Computed values

PtAg5 in P-6m2, Cu substituting for Ag (site 2 of 3), 1 in 20 / r²SCAN / a-axis length: 2.836 Å / length of lattice vector c: 14.30 Å / mean distance between the dopant and its 12 nearest neighbours: 2.842 Å / relative change in mean atomic volume: -1.269 %
SrMg9Ag2 in P6/mmm / r²SCAN / a-axis length: 9.659 Å / length of lattice vector c: 3.512 Å
ZrVO4 in P2/c / r²SCAN / a-axis length: 4.860 Å / b-axis lattice constant: 5.154 Å / length of lattice vector c: 5.020 Å
ruthenium copper oxide RuCuO4 in Pnc2, no. 30 / r²SCAN / a-axis length: 4.869 Å / b-axis lattice constant: 4.396 Å / length of lattice vector c: 5.641 Å
Cr8Co in I4/mmm / r²SCAN / a-axis length: 8.491 Å / length of lattice vector c: 2.838 Å / density ρ: 7.709 g/cm³ / mean nearest-neighbour distance: 2.446 Å / separation of the closest pair of atoms: 2.444 Å
gray selenium, substitutional Mg (Mg_Se), 1.85% Mg substitution / r2SCAN+rVV10 / a-axis length: 4.259 Å / length of lattice vector c: 5.037 Å / mean distance between the dopant and its 2 nearest neighbours: 2.597 Å / relative change in mean atomic volume: -1.099 %
intermetallic Ag6Al in C2/m, no. 12 / r²SCAN / a-axis length: 9.056 Å / b-axis lattice constant: 4.117 Å / length of lattice vector c: 6.425 Å / density ρ: 9.445 g/cm³ / mean nearest-neighbour distance: 2.835 Å / conventional unit-cell parameter β: 98.31 degrees
B2 VRu, substitutional Co impurity at the vanadium site (Co_V), 1 in every 16 substituted / r²SCAN (remark: doubtful: the cells may be in different spin or electronic states, so their differences needn't come from the stated change) / a-axis length: 2.988 Å / mean distance between the dopant and its 8 nearest neighbours: 2.638 Å / relative change in mean atomic volume: 0.171 %
calcium copper platinum germanide Ca2Cu4PtGe3 in P-4m2, no. 115 / r²SCAN / a-axis length: 4.098 Å / length of lattice vector c: 10.22 Å
Ba4AuPSeS in Pm, no. 6 / HSE / a-axis length: 8.077 Å / b-axis lattice constant: 4.661 Å / length of lattice vector c: 15.48 Å / density ρ: 5.155 g/cm³ / mean nearest-neighbour distance: 3.228 Å / conventional unit-cell parameter β: 100.9 degrees
TlI3 in Pnma / HSE / a-axis length: 10.63 Å / b-axis lattice constant: 6.574 Å / length of lattice vector c: 9.914 Å / density ρ: 5.609 g/cm³ / mean nearest-neighbour distance: 3.079 Å / separation of the closest pair of atoms: 2.825 Å [lab value: a = 10.599, b = 6.419, c = 9.436 Å (diffraction cell quoted from ICSD 61349, on the paper's own axes)]
AgHS in C2/m, no. 12, substitutional F impurity at the S site (F_S), 1 in every 16 substituted / r²SCAN / a-axis length: 7.732 Å / b-axis lattice constant: 4.453 Å / length of lattice vector c: 6.031 Å / d_avg (doped site to nearest atom): 0.937 Å / relative change in mean atomic volume: 1.446 %
ZrAu in P4/nmm / r²SCAN / a-axis length: 3.540 Å / length of lattice vector c: 6.356 Å
Ga3Al2As2Sb3 in I-4m2, no. 119 / r²SCAN / a-axis length: 4.218 Å / length of lattice vector c: 29.78 Å
Cs2MoF6 in P-3m1 / r²SCAN / a-axis length: 6.270 Å / length of lattice vector c: 5.020 Å
Sn2Ge3 in Cm / r²SCAN / a-axis length: 7.365 Å / b-axis lattice constant: 21.46 Å / length of lattice vector c: 4.253 Å